Simulation summary

Formula, Symmetry, System, Method, Remark, Result, lab value
GdPdAl, Pnma, -, r2SCAN meta-GGA, -, density 7.98 g/cm³; energy above competing phases -47 meV/atom; cohesive energy 4.77 eV/atom; states at Fermi level 0.46 per eV per atom, -
Ba3Zn2Ga(010) surface, C2/c, -, DFT (PBEsol), -, surface energy 0.38 J/m2, -
PtSe, P42/mmc, (101) surface, r2SCAN+rVV10, -, surface energy 0.93 J/m2, -
BaAg2In2, Pnma, (302) surface, r2SCAN meta-GGA, -, surface energy 0.68 J/m2, -
ZnAl2GeN4, Pmn21, -, HSE06 hybrid DFT, -, computed band gap 4.40 eV, -
InGa2N3, Cmc21, -, HSE06 hybrid DFT, -, computed least direct gap 2.20 eV; computed band gap with spin-orbit coupling 2.20 eV, -
CaTi3N, P4/mmm, -, r2SCAN meta-GGA, -, largest atomic moment 0.79 μB; magnetisation 0.00 T; size of the spin polarisation at Fermi level 0.00 %; lead of parallel spins over the best other order -44 meV per magnetic atom, -
rhombohedral perovskite KNbO3, -, -, DD-r2SCANH with spin-orbit coupling, -, excess of the least direct gap over the band gap by DD-r2SCANH 0.91 eV, -
Ba15SrTi24O64, Cm, -, r2SCAN meta-GGA, -, volume 14.4 Å³/atom, -
Sc4N3, R-3m, (01-18) surface, r2SCAN meta-GGA, -, work function 2.50 eV, -
double perovskite LiLa2IrO6, -, -, r2SCAN meta-GGA, -, volume 12.3 Å³/atom, volume = 12.29 Å³/atom (diffraction)
TiNbSbO6, Cc, -, HSE06 hybrid DFT, -, formation energy -2.49 eV/atom, -
VS3(10-2) surface, P21/m, -, r2SCAN+D4, may be polar, surface energy 0.34 J/m2, -
Zn3SeS2, P3m1, start: r²SCAN, GW (G₀W₀@r2SCAN), -, computed band gap 3.10 eV, -
Dy2NiSb4, P-4m2, -, r2SCAN+rVV10, -, density 8.48 g/cm³; energy above competing phases 21 meV/atom; states at Fermi level 0.40 per eV per atom, -
Cu2HfSn(11-21) surface, P63/mmc, -, r2SCAN meta-GGA, -, surface energy 1.53 J/m2, -